chalcopyrite CuGaS2 (I-42d), -1% uniaxial strain along [110] by GLLB-SC -> electron band mass 0.18 m_e; vs experiment: unstrained CuGaS2 (I-42d): electron mass 0.13 m_e (phase-shift-difference)
CrTi5 (Cmmm), under +1.5% shear between [001] and [010] by r²SCAN -> average distance from each atom to its closest neighbor 2.607 Å, minimum first-shell coordination distance d_min of Ti 2.434 Å, longest Ti–neighbour distance in the first coordination sphere 3.388 Å
Pr2Zr2O5S2 (I4/mmm), at 5 GPa by r²SCAN -> highest spin moment of any atom 1.864 μB
TaAuLi2Se2S2 (Fmm2) by DFT-LDA -> hole effective mass m_h* harmonically averaged over directions 1.096 m_e
C10H4Cl5NO2S (P-1), under uniaxial strain of -2% in the [001] direction by r2SCAN+D3(BJ) -> ΔE vs. the undeformed cell 0.190 meV/atom, σ_uniaxial (tensile > 0) -0.193 GPa
3R-MoSe2, under uniaxial strain of +2% in the [0001] direction by HSE06+D3 -> length of lattice vector a 3.263 Å, lattice parameter c 20.02 Å, D_calc 6.853 g/cm³, average distance from each atom to its closest neighbor 2.507 Å, minimum first-shell coordination distance d_min of Se 2.507 Å, longest Se–neighbour distance in the first coordination sphere 2.507 Å; vs experiment: unstrained MoSe2 (3-layer polytype, R3m): a = 3.292, c = 19.392 Å (powder); unstrained MoSe2 (P63/mmc): density 6.9 g/cm³
Ga3AgFe2 (P4/mmm) by optPBE-vdW -> calculated band-gap energy 0.00 eV
BiSnCu2 (P-3m1), P-3m1 configuration, 50% heteroatomic pairs by GGA-PBEsol -> average DOS within approximately ±0.4 eV of the Fermi level 0.379 states/eV per atom
ordered Ba0.5Sr0.5Zr0.5Ti0.5O3 (F-43m), under uniaxial strain of +1.5% in the [001] direction by GLLB-SC -> electron band mass 0.81 m_e
ordered Cd0.5Zn0.5Se (P3m1) by r²SCAN -> hole effective mass m_h* harmonically averaged over directions 0.325 m_e
Fe2SnSi (P4/mmm), on the lattice of Fe2GaSi by PBEsol+SOC -> calculated band-gap energy 0.00 eV
ordered AuCd0.5Zn0.5 (I4/mmm) by GGA-PBEsol -> ΔH_f -0.18 eV per atom
C4H7BrINTe2 (Cc), under uniaxial strain of +1% in the [001] direction by r2SCAN+SOC -> hole effective mass m_h* harmonically averaged over directions 2.459 m_e
AlCuZr (P-62m) by r²SCAN -> mean atomic volume 16.5 Å3/atom
Al2Ru3B2 (Cmmm) by r2SCAN+SOC -> average DOS within approximately ±0.2 eV of the Fermi level 0.360 states/eV per atom
HfAg2Rb2Se4 (C222) by HSE -> length of lattice vector a 6.305 Å, b 14.09 Å, lattice parameter c 6.277 Å, D_calc 5.246 g/cm³, average distance from each atom to its closest neighbor 2.803 Å